crystal  space group  case  theory  atomic volume [Å3/atom]  experiment
Ag₂MnCr₃O₈  No. 160  -  PBE+U  12.1  -
ZrHf3Si4  Pm  at 2 GPa  PET-MAD-S 1.6 (machine-learned potential)  16.9  -
Sr2OBr2  Cmmm  -  SevenNet-0 (machine-learned potential)  27.5  -
Fe2Co3Pt  Cmmm  -1% uniaxial strain along [001]  PBEsol  11.7  -
rocksalt ScAs  No. 225  -  MACE-MPA-0 (machine-learned potential)  20.7  volume 20.39 Å³/atom (diffraction)
AlSc₂N₃  No. 164  -  MACE-MPA-0 (machine-learned potential)  10.5  -
rocksalt CdTe  No. 225  +1% biaxial strain in the (001) plane  PBEsol  27.2  unstrained CdTe (F-43m): volume 34.01 Å³/atom (diffraction)
La₂MnAlO₆  No. 123  -  MACE-MPA-0 (machine-learned potential)  11.7  -
InNaO  No. 123  -0.5% biaxial strain in the (001) plane  PET-OMat-S (machine-learned potential)  17.2  -
MnFe₂Ir₄Ni₅  No. 47  -  PET-OMat-S (machine-learned potential)  12.4  -
HfSSe  No. 156  -  PBE+D3(BJ)  22.9  -
Cs₂PdF₆  No. 225  -  r2SCAN  20.1  volume 20.25 Å³/atom (diffraction)
ordered MgGe₀.₅Sn₀.₅N₂  No. 7  -1% biaxial strain in the (001) plane  PBE  13.0  -
reidite-type HfSiO₄  -  -  CHGNet 0.3.0 (machine-learned potential)  9.9  HfSiO4 (I41/amd): volume 10.73 Å³/atom (diffraction)
NaMnF₃  No. 221  -  PBEsol  13.9  NaMnF3 (Pnma): volume 12.76 Å³/atom (diffraction)
In₂Ga₃AlSb₆  No. 25  +2.4% biaxial strain in the (100) plane  PET-MAD-S 1.6 (machine-learned potential)  32.0  -
Rb2KInF6  Fm-3m  -  PBEsol  19.0  volume 18.78 Å³/atom (298 K, diffraction)
RhCo7  C2/m  +1% uniaxial strain along [001]  PET-OMat-S (machine-learned potential)  11.4  -
CaO₂  No. 139  -  PBE+D4  12.3  -
Al₇P₃Sb₄  No. 44  -  PBEsol+D3(BJ)  24.8  -
In2GaAlAs4  Pmm2  -  MACE-MPA-0 (machine-learned potential)  26.6  -
FeZnSSe  No. 8  -  CHGNet 0.3.0 (machine-learned potential)  21.6  -
ZnCd₂  No. 140  -  PET-OMAD-S (machine-learned potential)  19.0  -
Ni₃Cu₃Sn₂  No. 6  -2% uniaxial strain along [001]  MACE-MPA-0 (machine-learned potential)  13.5  -